First-principles data

O4 W2 Zn1 (space group #227) by r2SCAN+U -> atomic volume 12.0 Å3/atom
Hf1 S2 Te3 Zr2 (space group #166) by DFT-r2SCAN -> atomic volume 26.6 Å3/atom
C3 Ca1 Pt6 (space group #187) by DFT-r2SCAN -> atomic volume 15.5 Å3/atom
Fe2 Mn4 O7 Zn1 (space group #2) by r2SCAN+U -> atomic volume 10.6 Å3/atom
Ir2NiSi (space group I4/mcm) by DFT-r2SCAN -> atomic volume 12.9 Å3/atom
Ac1 Be2 Eu1 Si2 (space group #194) by DFT-r2SCAN -> atomic volume 21.0 Å3/atom
Cl21 F5 Mn12 Ni1 (space group #1) by r2SCAN+U+rVV10 -> atomic volume 21.7 Å3/atom
Ti3N4 (space group I4/mmm) by DFT-r2SCAN -> atomic volume 10.3 Å3/atom
CeCoRuAs2 (space group Cmme) by DFT-r2SCAN -> atomic volume 17.4 Å3/atom
NaMnPO4 (space group R-3) by r2SCAN+U -> atomic volume 13.2 Å3/atom [observed: NaMnPO4 (Pnma): volume = 11.46 Å³/atom (diffraction)]
Ag1 Lu1 Rb1 Te4 (space group #129) by DFT-PBEsol -> atomic volume 29.9 Å3/atom
VCl2·2H2O (space group C2/m) by HSE06+D3 -> atomic volume 12.2 Å3/atom
Cu4 La13 Mg4 Sm3 (space group #160) by DFT-r2SCAN -> atomic volume 30.9 Å3/atom
Ba1 La2 Mn1 S5 (space group #140) by DFT-PBE -> atomic volume 24.5 Å3/atom [observed: volume = 24.61 Å³/atom (diffraction)]
Fe1 Mn2 O6 (space group #3) by r2SCAN+U -> atomic volume 9.3 Å3/atom
K3 O8 V2 Yb1 (space group #164) by DFT-r2SCAN -> atomic volume 16.0 Å3/atom [observed: volume = 16.00 Å³/atom (293 K, diffraction)]
AgGaI4 (space group P-42c) by r2SCAN+rVV10 -> atomic volume 37.9 Å3/atom
hexagonal Ge<sub>2</sub>Sb<sub>2</sub>Te<sub>5</sub> (space group #164) by r2SCAN+D4 -> atomic volume 30.1 Å3/atom
Li3AsF6 (space group P-1) by DFT-r2SCAN -> atomic volume 11.3 Å3/atom
Ca2 Cu1 O3 (space group #71) by DFT-HSE06 -> atomic volume 12.5 Å3/atom [observed: volume = 12.56 Å³/atom (diffraction)]
FrLiCl2 (space group I-4m2) by r2SCAN+rVV10 -> atomic volume 28.1 Å3/atom
F2 Pb1 (space group #190) by r2SCAN+rVV10 -> atomic volume 15.6 Å3/atom [observed: F2 Pb1 (Fm-3m): volume = 17.38 Å³/atom (diffraction)]
1T-TiSe2 (space group P-3m1) by r2SCAN+rVV10 -> atomic volume 22.1 Å3/atom [observed: volume = 21.60 Å³/atom (diffraction)]
Fe3S4 (space group C2/m) by r2SCAN+rVV10 -> atomic volume 17.5 Å3/atom [observed: Fe3S4 (R-3m): volume = 17.13 Å³/atom (diffraction)]